Task: estimate the PBE result for zinc monoxide (ZnO) (at 5 GPa).
Answer: change in volume -3.501 %

Task: estimate the MACE-MPA-0 (machine-learned potential) result for Al<sub>3</sub>As<sub>7</sub>Ga<sub>4</sub> (#8) (Cm order with 48% unlike pairs).
Answer: volume 24 Å³ per atom

Q: What does PBEsol give for IrLi<sub>2</sub>Zn (#216) (remark: doubtful)?
A: The density is 8.631 g/cm³.

Q: What does vdW-DF-cx give for Na<sub>2</sub>NiO<sub>2</sub> (#164)?
A: The net moment is 0.3 μB per atom.

Q: What does PBE give for rutile tungsten(IV) oxide (+2.4% biaxial strain in the (001) plane)?
A: The volume is 12 Å³ per atom.
When unstrained WO2 (P21/c) is measured, the volume is 11.09 Å³/atom (diffraction).

Task: estimate the PBE+D3(BJ) result for Bi2Sb2Se3STe2 (Cm) (remark: doubtful).
Answer: hole mass (harmonic mean over directions) 0.161 m_e

Q: What does PBE+D4 give for rock-salt LiCl (Fm-3m) (+4.5% biaxial strain in the (110) plane, other dimensions held)?
A: The computed band gap is 5.8 eV.
In the lab, unstrained LiCl (Fm-3m) shows a band gap of 9.5 eV (approximate, exciton absorption not clearly separated, optical absorption).

Q: What does rev-vdW-DF2 give for MoSTe<sub>3</sub>W (#156) (-1.2% biaxial strain in the (0001) plane)?
A: The hole mass (harmonic mean over directions) is 1.481 m_e, the energy relative to the unstrained cell is 4.060 meV/atom and the mean in-plane stress, positive in tension is -2.265 GPa.

Task: estimate the PBEsol result for In2GeSiO7 (Cm) (-2% biaxial strain in the (001) plane).
Answer: lattice constant a 6.389 Å, lattice constant b 8.627 Å, lattice constant c 4.954 Å, density 5.471 g/cm³, mean distance to the nearest neighbour 1.771 Å and shortest distance from In to its first shell of neighbours 2.069 Å

Task: estimate the GFN1-xTB (tight binding) result for 2H graphite (carbon) (+3% biaxial strain in the (0001) plane) (remark: doubtful: differences from other cells or methods may come from unequal k-meshes, smearings or other settings).
Answer: lowest optical phonon at the zone centre (negative if imaginary) -27.42 cm⁻¹

Task: estimate the PET-OMAD-S (machine-learned potential) result for Hg<sub>3</sub>Sn (#12).
Answer: volume 25 Å³ per atom

Q: What does PBE give for monostrontium ruthenate (SrRuO<sub>3</sub>) (#74)?
A: The net moment is 0.4 μB per atom.
Measurements on SrRuO3 (orthorhombic) find a saturation moment per atom of 0.28 μB (low temperature).